When WPt2 (#71) is calculated with GGA-PBEsol (remark: without LO-TO splitting), the top optical phonon is 190 cm⁻¹.
When BeCd2Zn5Te8 (R3m) is calculated with r2SCAN meta-GGA, the mean electron mass is 0.12 electron masses.
We ran GGA-PBEsol on ordered FrZn0.5Cd0.5I3 (#164) (with the lattice vectors of Fr2MgZnI6) and found that its calculated band gap is 1.8 eV.
When Cu2Sb-type manganese aluminum germanide (+1% biaxial strain parallel to (110)) is calculated with PBEsol+DMFT, the calculated band gap is 0.0 eV. When unstrained MnAlGe (P4/nmm) is measured, the band gap is 0 eV (metallic, no gap).
When GaSnO2 (#166) is calculated with r2SCAN meta-GGA, the density is 6.902 g/cm³, the mean distance to the nearest neighbour is 2.092 Å, the lattice constant a is 3.046 Å, the lattice constant c is 19.80 Å and the mean distance from the Ga site to its 6 nearest neighbours is 2.021 Å.
We ran GGA-PBEsol on Ba2Ga3Si (#191) (-2% biaxial strain parallel to (11-20)) (remark: without LO-TO splitting) and found that its top optical phonon is 334 cm⁻¹.
We ran GGA-PBEsol on MnZnGa (#129) and found that its energy of formation is 0.0 eV per atom.
We ran r2SCAN+D4 on Na2AgF3 (#71) and found that its hole mass (harmonic mean over directions) is 2.003 m_e.
We ran PET-OMAD-S (machine-learned potential) on HfMoN2 (P-6) (remark: without LO-TO splitting) and found that its top optical phonon is 696 cm⁻¹.
When ordered BeHg0.5Zn0.5Se2 (#8) is calculated with HSE06 hybrid DFT, the lattice constant a is 13.15 Å, the lattice constant b is 3.896 Å, the lattice constant c is 6.780 Å, the density is 5.818 g/cm³, the mean distance to the nearest neighbour is 2.311 Å and the β of the conventional cell is 99.75 °.
When FrYSe2 (#166) is calculated with ωB97X, the calculated smallest direct gap is 7.112 eV.
When Nb2CrMn (Fm-3m) (+2% uniaxial strain along [001]) is calculated with HSE06 hybrid DFT, the lowest optical phonon at the zone centre (negative if imaginary) is 220.9 cm⁻¹.
We ran PET-MAD-S 1.6 (machine-learned potential) on Sn3Ge5 (P-4m2) (+0.75% biaxial strain in the (110) plane) and found that its volume is 28 Å³ per atom.
We ran PET-MAD-S 1.6 (machine-learned potential) on CaY2Au3 (#123) and found that its elastic constant C44 is 24.05 GPa, its Poisson's ratio (Hill average) is 0.313, its longitudinal speed of sound in a polycrystal is 3.232 km/s, its transverse speed of sound in a polycrystal is 1.687 km/s and its elastic Debye temperature is 196.1 K.
We ran r2SCAN meta-GGA on MgZnPbSnS4 (#10) and found that its energy of formation is -0.8 eV per atom.
When RbKPdBr2Cl2 (#10) is calculated with AM05, the transverse speed of sound in a polycrystal is 1.472 km/s and the elastic Debye temperature is 151.1 K.